First-principles data

## InGaAl4N3P3 [#8]
PBEsol results
remark: without LO-TO splitting
highest-frequency Γ mode without LO–TO splitting: 693 cm-1

## Sc2RuIn [#123]
PBEsol results
atomic volume: 18.8 Å^3/atom
lab value: volume = 19.23 Å³/atom (293 K, diffraction)

## Sn5S2Te3 [Cm]
TPSS results
remark: doubtful: it includes the strain energy of another functional's geometry
ΔH_f: -0.36 eV/atom

## IrIn6 [#123]
r²SCAN results
atomic volume: 24.1 Å^3/atom

## CuCd [#62]
r²SCAN results
atomic volume: 15.8 Å^3/atom

## NbCo2Cu [#71]
vdW-DF3-opt1 results
atomic volume: 12.1 Å^3/atom

## CdSrICl3 [#160]
r²SCAN results
atomic volume: 32.0 Å^3/atom

## Cu4Si [#87]
r2SCAN+rVV10 results
DOS within ~0.2 eV of E_F: 0.244 states/eV per atom

## MgGa5O8 [#216]
PBEsol results
ΔH_f: -1.96 eV/atom

## Sr4CdHgAs4 [#8], -0.5% biaxial strain in the (001) plane
PBEsol results
atomic volume: 27.8 Å^3/atom

## Al2STe2 [#109]
HSE06 results
theoretical minimum vertical band gap: 2.459 eV

## Sr2PbO4 (strontium orthoplumbate) [#11], at 4 GPa
r²SCAN results
atomic volume: 17.2 Å^3/atom
lab value: Sr2PbO4 (Pbam) at ambient pressure: volume = 15.47 Å³/atom (diffraction)

## Ga7P6As [R3m]
PBEsol results
remark: doubtful
one-third of the trace of the high-frequency dielectric tensor: 11.01
average κ_L at 300 K: 43.53 W/m-K
lattice thermal conductivity perpendicular to the c axis at 300 K: 48.62 W/m-K
phonon thermal conductivity along the c-axis at 300 K: 33.35 W/m-K
mean phonon thermal conductivity κ_ph at 300 K, excluding phonon-isotope scattering: 45.81 W/m-K
mean long-wavelength refractive index: 3.318

## Hf3Rh2Cu [#123]
r²SCAN results
atomic volume: 17.0 Å^3/atom

## In3BP4 [P-4m2]
HSE06 results
theoretical minimum vertical band gap: 0.983 eV

## LuNi4In [#216]
HSE06 results
atomic volume: 13.9 Å^3/atom

## Pb5S2Se3 [#139], +3% biaxial strain in the (001) plane
PBEsol results
elastic strain energy: 20.72 meV/atom
average in-plane stress (tensile positive): 3.719 GPa

## CuAl6Ge2 [#189]
HISS results
theoretical energy band gap: 0.00 eV

## Pd3CoAg2 [#123]
EAM (force field) results
highest zone-center phonon frequency of the computed cell: 245.3 cm-1

## SrGeSn2O6 [#44]
PBEsol results
atomic volume: 13.0 Å^3/atom

## NbVAl6 [#123]
PBEsol results
remark: without LO-TO splitting
highest-frequency Γ mode without LO–TO splitting: 375 cm-1

## LaAu2Zn2 [I4/mmm], +1.5% uniaxial strain along [001]
PBEsol results
DOS within ~0.2 eV of E_F: 0.566 states/eV per atom
elastic strain energy: 0.305 meV/atom
longitudinal stress in uniaxial tension (+) or compression (−): 0.526 GPa

## TiTa2Ru3 [#123]
r²SCAN results
ΔH_f: -0.52 eV/atom

## HfGe [#194], started as NiAs type
PET-OMAD-S (machine-learned potential) results
ΔH_f: -0.55 eV/atom